Calculated properties

MgCd3Zn3S7 (R3m), on the lattice of MgCd3Zn3Se7 / HSE / theoretical band gap: 2.18 eV
NbRu2 (P63/mmc) / rSCAN / theoretical band gap: 0.00 eV
CaIrNiSi2 (I-4m2) / PBEsol+DMFT / theoretical band gap: 0.00 eV
triclinic Cl1 I1 Te1 (No. 1) / evGW0@r²SCAN / theoretical band gap: 1.70 eV
tetragonal Al3 As1 Sb2 (No. 115) / r²SCANh / theoretical band gap: 1.59 eV
trigonal Cd1 I6 Pb2 (No. 162) / DD-RSH-CAM / theoretical band gap: 3.69 eV
cubic Rh1 Ti3 (No. 223) / PBEsol+SOC / theoretical band gap: 0.00 eV
rhombohedral Bi1 Cd2 Ga1 O6 (No. 146) / HSE / theoretical band gap: 1.52 eV
hexagonal Ag3 Zn1 (No. 194) / GGA-PBEsol / theoretical band gap: 0.00 eV
trigonal Cd3 S8 Zn5 (No. 156), on the lattice of Mg3Zn5S8 / HSE / theoretical band gap: 2.60 eV
tetragonal Au2 Rh1 Ru1 (No. 119) / LDA (VWN) / theoretical band gap: 0.00 eV
rhombohedral Ag3 Nb1 Se3 Te1 (No. 160) / WC / theoretical band gap: 1.23 eV
orthorhombic Swarts reagent (No. 40), at 1.5 GPa / evGW0@r²SCAN (remark: doubtful: the step to a band edge, which was taken from another method's bands, may not hold here) / theoretical band gap: 7.26 eV; vs measured: SbF3 (Ama2) at ambient pressure: optical gap = 4.3 eV (UV-vis-NIR absorption edge)
tetragonal Au2 Pd2 Sn1 (No. 139), on the lattice of Pd2Au2Al / GGA-PBEsol / theoretical band gap: 0.00 eV
tetragonal Co1 Nb1 Si2 Ti1 (No. 119), at 7.5 GPa / r²SCAN / theoretical band gap: 0.00 eV
hexagonal Cs1 Li1 Se1 (No. 187) / GGA-PBEsol / theoretical band gap: 2.08 eV